According to GGA-PBEsol, Cu2MgHfSe4 (P-3m1) has an atomic volume of 23.0 Å^3/atom.
As measured, CdZnSe2 (alloy, F-43m) has a band gap of 2.1 eV (experimental value quoted from Adachi's 2009 compilation). According to HSE06 hybrid DFT, CdZnSe2 (P3m1) has a calculated smallest valence-to-conduction band gap at the same k-point of 1.481 eV.